Compound & Space group & Theory & ΔE$_f$ [eV/atom] & measured \\
\hline
V3Al2 & C2/c & r2SCAN & -0.19 & V0.6Al0.4 (alloy, Im-3m): formation enthalpy = -16 kJ/mol \\
monoclinic ordered Sc$_3$SiTe$_{1.5}$Se$_{0.5}$ & C2/m & r2SCAN & -1.28 & - \\
monoclinic Sc$_4$Co$_3$Sb$_4$ & Pm & r2SCAN & -0.72 & - \\
Ti3NiAl2O & Fd-3m & r2SCAN & -1.25 & - \\
tetragonal Ba$_2$Pt$_3$AgIn$_4$ & P$\bar{4}$m2 & r2SCAN & -0.70 & - \\
hexagonal tin ditelluride (SnTe$_2$) & P6$_3$mc & r²SCAN+rVV10 & -0.15 & - \\
VPt3 & Pmmn & r2SCAN & -0.50 & VPt3 (I4/mmm): formation enthalpy = -110 kJ/mol (direct synthesis calorimetry at 1473 K) \\
orthorhombic CuNiS$_2$ & Cmc2$_1$ & r2SCAN & -0.37 & - \\